Calculated properties

| Crystal | Symmetry | Method | V/N [A^3/atom] | experiment |
|---|---|---|---|---|
| Cs2TaCl6 | Fm-3m | r2SCAN+rVV10 | 29.6 | volume 30.10 Å³/atom (200 K, diffraction) |
| Mg-Ag-Ga compound MgAg2Ga | Fm-3m, no. 225 | DFT (r2SCAN) | 17.0 | - |